Simulation summary

We ran learned potential, on a structure that it relaxed and DFT didn't on a (010) slab of Cd3Ni2Tb2 (space group Cmmm, #65) and found that its adsorption energy of H by a learned potential, on a structure that it relaxed and DFT didn't is 0.24 eV, its adsorption energy of CH3 by a learned potential, on a structure that it relaxed and DFT didn't is 0.91 eV and its adsorption energy of H less that of CH3 by a learned potential, on a structure that it relaxed and DFT didn't is -0.68 eV.
When KYO2 (space group R-3m) is calculated with DFT-r2SCAN, the theoretical least direct gap is 4.78 eV.
When ClO4Sb2Y (space group P4/mmm, #123) is calculated with r2SCAN+rVV10, the formation energy is -2.3 eV per atom.
We ran the study of a defect (r2SCAN+rVV10, against HSE06's band edges) on an Y substitutional on Th in O8Sn2Th3 (space group I4/mmm, #139) and found that its defect's formation energy in mid-gap, under the growth that favours it is 0.19 eV.
We ran DFT-r2SCAN on Ge3Nb3Ti2 (space group P3, #143) and found that its formation energy is -0.6 eV per atom.
When ThTi2O6 (space group C2/m) is calculated with r2SCAN+rVV10, the magnetic moment is 0.0 μB per atom.
When CaCs2F2H2 (space group I4/mmm, #139) is calculated with r2SCAN+rVV10, the volume is 21 Å³ per atom.
When LiNiP (space group P4/nmm, #129) is calculated with r2SCAN+rVV10, the volume is 13 Å³ per atom.
We ran DFT-r2SCAN on Hf4Ni5Sn4 (space group P-43m, #215) (remark: the magnetic order is undecided) and found that its magnetic moment is 0.0 μB per atom.
When a (100) slab of cubic BaO3Sn (space group Pm-3m, #221) is calculated with r2SCAN+rVV10, the surface energy is 1.4 J/m².
We ran DFT-HSE06 on BeTe2Zn (space group Pmn2_1, #31) and found that its formation energy is -0.5 eV per atom.
When CuInY (space group P-62m, #189) is calculated with DFT-r2SCAN, the magnetic moment is 0.0 μB per atom.
When Si: silicon with 1 B and 2 Sb added, and 2 Si removed, structure 15f95d is calculated with our DFT code (PBEsol), the energy from the start is -0.48 eV.
We ran DFT-r2SCAN on Hf2GeO6 (space group I41/a) and found that its density is 9.11 g/cm³, its energy above competing phases is 22 meV/atom and its cohesive energy is 6.87 eV/atom.
We ran r2SCAN+rVV10 on AuCl (space group I4_1/amd, #141) and found that its volume is 24 Å³ per atom.
We ran DFT-r2SCAN on CoO6SbSr2 (space group P-1, #2) and found that its density is 6.06 g/cm³, its energy above competing phases is 28 meV/atom and its cohesive energy is 5.02 eV/atom.
When KO3V (space group Pbcm, #57) is calculated with DFT-r2SCAN, the density is 2.93 g/cm³, the energy above competing phases is -19 meV/atom and the cohesive energy is 5.35 eV/atom. When it is measured, the density is 2.848 g/cm³ (orthorhombic, calculated from measured cell, X-ray density).
We ran DFT-HSE06 on B3BrO10Pb6 (space group Pbcm, #57) and found that its theoretical least direct gap is 3.96 eV.
We ran DD-r2SCANH with spin-orbit coupling on BiAsO4 (space group P21/c) and found that its theoretical band gap is 5.1 eV.
When 10^20.7 cm⁻³ Zn-doped GaAs from growth at 1000 °C and anion share 0.75 is calculated with HSE (33% exact exchange) defect energies in mass action, the log10 of the holes per cm³ is 20.53 and the supersaturation is 0.187 eV.
We ran DFT-r2SCAN on CsGeIr (space group I4/mmm, #139) and found that its density is 5.85 g/cm³, its energy above competing phases is -77 meV/atom, its cohesive energy is 4.24 eV/atom and its states at Fermi level is 0.30 per eV per atom.
When double perovskite AlO6SbSr2 is calculated with DFT-r2SCAN, the formation energy is -2.8 eV per atom.
When Cu2GeSe4Sr (space group Ama2, #40) is calculated with r2SCAN+rVV10, the volume is 23 Å³ per atom.
We ran DFT-r2SCAN on Cu4Hg2Cd5S9 (space group C2) and found that its density is 5.63 g/cm³, its energy above competing phases is 36 meV/atom, its cohesive energy is 2.91 eV/atom and its states at Fermi level is 0.01 per eV per atom.
We ran DFT-r2SCAN on tetragonal Ba2Cu3O6Y and found that its bulk modulus is 105 GPa, its shear modulus is 47 GPa and its Young's modulus is 124 GPa. Experimentally, it has a bulk modulus of 125 GPa (tetragonal, high-pressure X-ray diffraction).
We ran DFT-r2SCAN on B2O6RbTa (space group R-3, #148) and found that its magnetic moment is 0.0 μB per atom.
We ran an estimate of Ce³⁺'s light (PBEsol ΔSCF and a learned potential's force constants, scaled to measurement) on Ca2YF7 (space group C2) (site: Ca1) and found that its estimated energy of Ce³⁺'s 5d-4f emission is 3.79 eV.
We ran our DFT code (r2SCAN) on SiC (polytype 4H, dopant Al, dopant concentration 10^17.55/cm³, growth temp. 1400 °C, anion share 0.8) (remark: an upper limit) and found that its log10 of the compensating charge per cm³ is 12.
We ran r2SCAN+rVV10 on the (100) surface of YbTe (space group Fm-3m) and found that its work function is 2.9 eV.
When the (110) surface of Ru2GaGe (space group Fm-3m) is calculated with RPBE (remark: on (110), nearest to Ru), the barrier to splitting gaseous H2 in RPBE is 0.08 eV, the barrier to splitting adsorbed H2 in RPBE is 0.04 eV, the transition-state energy for splitting H2 in RPBE is -0.34 eV and the energy of H2's fragments side by side in RPBE is -0.41 eV.
We ran VASP (PBEsol with hybrid band edges) on WSe2, doped with 10^17.6 cm⁻³ Nb, grown at 650 °C with anion share 0.3 (remark: an upper limit) and found that its log10 of the compensating charge per cm³ is 12.
When a (10-11) slab of B2CeRh3 (space group P6/mmm, #191) is calculated with DFT-PBE, the surface energy is 1.7 J/m².